DFT results

zinc-blende CdSe (F-43m), +1.6% biaxial strain in the (110) plane / HSE06 / calculated band gap 1.36 eV [expt.: unstrained CdSe (sphalerite, F-43m): band gap 1.7 eV (300 K, direct)]
wolframite-type nickel(II) molybdate / r2SCAN / atomic volume 10.5 A^3/atom
BiHfZr2N4 (P2/m) / PBEsol / Debye temperature from elastic constants 450.2 K
RuFeNa₂O₆ (R3̄, No. 148) / LDA / magnetic moment per atom 0.24 Bohr magnetons per atom
Ti2Sn3S5Se5 (Cm), +4.5% biaxial strain in the (001) plane / PBE0 / calculated min. direct gap 1.516 eV
Pd₉MnTa₂ (I4/mmm, No. 139), +1.2% [100] uniaxial strain / r²SCAN+rVV10 (remark: not the ground state) / magnetic moment per atom 0.42 Bohr magnetons per atom
NbRbCl₆ (C2/m, No. 12) / PBEsol (remark: doubtful: it relaxed to a cell whose proportions differ from the given one's by over 8%; without LO-TO splitting) / highest phonon wavenumber at q = 0 (without LO–TO splitting) 364 cm^-1
HgZn₅SiO₈ (Immm, No. 71) / SevenNet-0 (machine-learned potential) / lowest optical-branch frequency at the BZ center (negative for an imaginary mode) -26.42 cm^-1
Sc2Ti2MoAl3 (I-4m2) / PET-OMat-S (machine-learned potential) / shear modulus (VRH average) 41.56 GPa / Young's modulus E in the Hill approximation 110.0 GPa / elastic stiffness coefficient c11 193.7 GPa / elastic stiffness coefficient c12 28.90 GPa / elastic stiffness coefficient c13 90.25 GPa / elastic stiffness coefficient c33 127.5 GPa
C₇H₈N₂O₂ (P1̄, No. 2) / HSE06+D3(BJ) / atomic volume 9.6 A^3/atom [expt.: volume 10.10 Å³/atom (223 K, diffraction)]
Al7N2P5 (I-4m2) / HSE06 / E_onset (α = 10 μm⁻¹) 3.414 eV / R(589 nm) 23.83 % / index of refraction at 589 nm 2.907 / index of refraction at 193 nm 2.553 / 193 nm extinction coefficient 2.992
TlBiF₆ (Fm3̄m, No. 225), uniaxially strained by +2.4% along [001], zero transverse strain / r2SCAN / directionally averaged hole effective mass (harmonic mean) 0.751 mₑ / E_strained − E_unstrained 5.828 meV/atom / tension-positive uniaxial stress 3.958 GPa